Computed values

crystal	symmetry	case	lab value	method	remark	result
chloranil (C$_6$Cl$_4$O$_2$)	-	+1.5% biaxial strain in the (001) plane	-	HSE06+D3	-	computed bandgap energy 2.6 eV
Al$_3$Cu$_4$	I4/mmm	-1% uniaxial strain along [001]	-	AM05	-	mean density of states in a window of roughly ±0.2 eV centred on E$_F$ 0.192 states/eV per atom
Nb$_3$Ni$_4$	I4/mmm	on the lattice of Nb3Pt4	-	SG4	-	mean density of states in a window of roughly ±0.2 eV centred on E$_F$ 0.743 states/eV per atom
CoCuAl$_2$	Cmme	-	-	DFT-PBEsol	-	lowest optical phonon frequency at Γ (imaginary shown as negative) 109.2 1/cm
Mn$_2$FeSn	P4/mmm	-	-	rMS-RPBEl	-	mean density of states in a window of roughly ±0.2 eV centred on E$_F$ 0.546 states/eV per atom; mean Fermi speed 2.631 10⁵ m/s; DOS spin polarization near E$_F$ -15.96 %; maximum atom-resolved spin moment 3.184 Bohr magnetons
S$_8$O	Pca2$_1$	at 8 GPa	-	GW (G0W0@r2SCAN)	-	computed bandgap energy 2.9 eV
C8H12N4	P-1	+1.2% uniaxial strain along [001]	-	vdW-DF-cx	doubtful	electron effective mass 4.91 mₑ
Hf2NbB4	Immm	-	-	DFT (LDA)	-	formation energy per atom -0.9 eV/atom
BaLa$_2$Ir	R$\bar{3}$m	+1% biaxial strain in the (0001) plane	-	LDA (VWN)	-	mean density of states in a window of roughly ±0.2 eV centred on E$_F$ 0.907 states/eV per atom
Ir2CdGa	Fm-3m	-	-	TM	-	formation energy per atom -0.1 eV/atom
Au7Al	P-1	-	-	DFT-PBEsol	-	mean atomic volume 17 Å3/atom
RbCuZnS2	Cmme	-	-	DFT-PBEsol	-	mean atomic volume 22 Å3/atom
Au$_5$Zn$_4$Sn	P4/mmm	-	-	vdW-DF3-opt2	doubtful: it includes the strain energy of another functional's geometry	formation energy per atom -0.1 eV/atom
ordered PbS$_{0.25}$Se$_{0.5}$Te$_{0.25}$	R3m	-	-	r2SCAN-L	doubtful	harmonic average of the effective mass of holes over crystal directions 0.164 mₑ
TaVMo	Imma	-	-	TM	-	mean density of states in a window of roughly ±0.2 eV centred on E$_F$ 0.469 states/eV per atom
NbS	P-6m2	-0.75% uniaxial strain along [1-100]	unstrained NbS (P-6m2): volume 15.55 Å³/atom (diffraction)	PET-OMat-S (machine-learned potential)	-	mean atomic volume 16 Å3/atom